When SrZn2In (R3m, No. 160) is calculated with PET-OMat-S (machine-learned potential), the second-order elastic constant C44 is 19.99 GPa, the ν_VRH is 0.276, the longitudinal sound velocity v_l (polycrystalline) is 3.485 km s⁻¹, the polycrystalline shear wave velocity is 1.939 km s⁻¹ and the Θ_D (elastic) is 217.3 K.

When a (100) slab of Nb2WMo6 (C2/m, No. 12) (d_slab = 12.1 Å) is calculated with HSEsol (remark: doubtful: it includes the strain energy of another functional's geometry), the surface energy σ is 3.58 J m⁻².

When Zn5S3Se2 (Imm2) is calculated with MACE-MPA-0 (machine-learned potential), the mean atomic volume is 21.6 Å^3/atom.

We ran GGA-PBEsol on an Au_Sn center in Ca2SnO4 (Pbam, No. 55) (site fraction 1/4) and found that its total spin magnetic moment of the cell is 1 Bohr magnetons and its largest atomic spin magnetic moment is 0.318 Bohr magnetons.

We ran HISS on RhIr2Te6 (C2/m, No. 12) and found that its density of electronic states g(E) within roughly 0.2 eV on either side of the Fermi level is 0.165 states/eV per atom.

We ran TM on a La_Ca center (9-fold site) in Ca5Cu2Cd (Fmmm, No. 69) (site fraction 1/20) (remark: doubtful: it includes the strain energy of another functional's geometry) and found that its ΔE_sub is 0.11 eV.

When a V_C^{0} center in Ti4SiC2Sb (P-6m2, No. 187) (32-atom simulation cell, with respect to the elemental phases) is calculated with HSE (remark: doubtful: it includes the strain energy of another functional's geometry), the ΔE_f is 3.11 eV.

When a Br_O center in YBiO3 (R3c, No. 161) (8.33% Br doping) is calculated with PBE0, the computed largest gap near E_F is 2.412 eV and the computed electronic gap between occupied and empty levels is 0.000 eV. In experiments on YBiO3 (defective fluorite-type cubic, Fm-3m), the smallest direct gap is 3.6 eV (film, spectroscopic ellipsometry and optical transmission).

When a (110) slab of In2AsBi (I-42d, No. 122) (d_slab = 4.6 Å) is calculated with GGA-PBEsol, the ionization potential is 4.74 eV.

When Sc3Ge2 (R-3) is calculated with r²SCAN, the density of electronic states g(E) within roughly 0.4 eV on either side of the Fermi level is 0.642 states/eV per atom.

We ran rVV10 on LaRh4Sn6 (I-42m, No. 121) (remark: doubtful: it includes the strain energy of another functional's geometry) and found that its E_form is -0.53 eV per atom.

When a Pd_Sn center in Ti2Sn (P63/mmc, No. 194) (site fraction 1/12) is calculated with r²SCAN, the a-axis length is 4.715 Å, the unit-cell edge length c is 5.622 Å, the mean dopant–neighbour distance over the 11 closest atoms is 2.864 Å and the relative variation of the volume per atom is -0.562 %.